Compound & Symmetry & Theory & V(300 K) from an ML potential including phonons [Å³/atom] & expt. \\
\hline
Al$_8$Os$_3$WY$_2$ & Cmcm & a learned potential, at 300 K with vibrations, on a structure that the potential relaxed and DFT didn't & 16.94 & - \\
Li2CrO2F & P-3m1 & a learned potential, at 300 K with vibrations, on a structure that the potential relaxed and DFT didn't & 8.63 & - \\
layered lithium chromium oxide & - & a learned potential, at 300 K with vibrations, on a structure that the potential relaxed and DFT didn't & 8.79 & volume 8.76 Å³/atom (diffraction) \\
ordered CaAgSb$_{0.5}$As$_{0.5}$ & P3m1 & a learned potential, at 300 K with vibrations, on a structure that the potential relaxed and DFT didn't & 23.50 & - \\
ordered TmHg$_2$Cd$_{0.5}$Zn$_{0.5}$ & P4/mmm & a learned potential, at 300 K with vibrations, on a structure that the potential relaxed and DFT didn't & 21.41 & - \\
BaBiK & Pnma & a learned potential, at 300 K with vibrations, on a structure that the potential relaxed and DFT didn't & 42.23 & - \\
Cu$_4$LiP$_2$ & P4$_2$/mnm & a learned potential, at 300 K with vibrations, on a structure that the potential relaxed and DFT didn't & 13.71 & - \\
cubic Co$_{4}$LuCe & F-43m & a learned potential, at 300 K with vibrations, on a structure that the potential relaxed and DFT didn't & 15.13 & - \\
PrRh2Hg2Tl5 & Amm2 & a learned potential, at 300 K with vibrations, on a structure that the potential relaxed and DFT didn't & 22.26 & - \\
CdErGa$_3$ & Imma & a learned potential, at 300 K with vibrations, on a structure that the potential relaxed and DFT didn't & 19.54 & - \\
Al$_3$Ga$_2$Mo & P6$_3$22 & a learned potential, at 300 K with vibrations, on a structure that the potential relaxed and DFT didn't & 15.54 & - \\
Ge$_6$Na$_5$Pt$_6$ & Im$\bar{3}$m & a learned potential, at 300 K with vibrations, on a structure that the potential relaxed and DFT didn't & 18.66 & - \\
Au4Al & P213 & a learned potential, at 300 K with vibrations, on a structure that the potential relaxed and DFT didn't & 16.55 & volume 16.59 Å³/atom (diffraction) \\
B$_2$BeIr$_5$Mg$_2$ & P4/mbm & a learned potential, at 300 K with vibrations, on a structure that the potential relaxed and DFT didn't & 12.17 & - \\
NiSb$_3$Ti$_2$Zr$_3$ & P6$_3$/mcm & a learned potential, at 300 K with vibrations, on a structure that the potential relaxed and DFT didn't & 19.25 & - \\
LiO$_4$PV & P4$_1$22 & a learned potential, at 300 K with vibrations, on a structure that the potential relaxed and DFT didn't & 9.29 & - \\